alpha-germanium telluride, at a pressure of 0.5 GPa
functional: DFT (r2SCAN)
volume per atom: 27.5 Å³/atom
experimental value: GeTe (Fm-3m) at ambient pressure: volume 27.27 Å³/atom (diffraction)